Compound; Symmetry; Functional; Remark; E_f [eV atom⁻¹]; experiment
Mn(CO3)(O2); P1; r2SCAN+U+rVV10; -; -1.2; -
alpha-VIr; Cmmm, no. 65; PBE0; -; -0.8; -
Sm3Ir; Pnma, no. 62; r2SCAN meta-GGA; -; -0.6; -
TiAl3-type VPt3; -; PBE0; -; -0.6; formation enthalpy = -110 kJ/mol (direct synthesis calorimetry at 1473 K)
InTa6Cl18; R-3, no. 148; r2SCAN meta-GGA; -; -1.5; -
NiPd6Cu; P4/mmm, no. 123; r2SCAN meta-GGA; -; 0.0; -
V3O7; P2_1, no. 4; r2SCAN+U; -; -2.3; V3O7 (C2/c): formation enthalpy = -2327.9 kJ/mol (298 K)
L10 FePt; P4/mmm; PBE0; -; -0.5; formation enthalpy = -45.9 kJ/mol, or -0.238 eV per atom
gamma TiAl; -; r2SCAN0; -; -0.6; formation enthalpy = -72.7 kJ/mol, or -0.377 eV per atom
CsPu2O6; P-1, no. 2; r2SCAN meta-GGA; -; -2.8; -
NiPd5; R32, no. 155; r2SCAN meta-GGA; -; 0.0; -
ZrCl3; P63/mcm; BLYP; it relaxed far from the starting structure; -1.9; ZrCl3 (phase not stated): formation enthalpy = -719.6 kJ/mol
Sr4Cr3O10; Cmce; r2SCAN+U; -; -2.7; -
Cs8I3Br4; C2/m; r2SCAN+rVV10; -; -1.8; -
Ba5Sn2Sb; I4/mcm, no. 140; r2SCAN meta-GGA; -; -0.9; -
BiSbTeSe2; R3m; PBE0; -; -0.3; -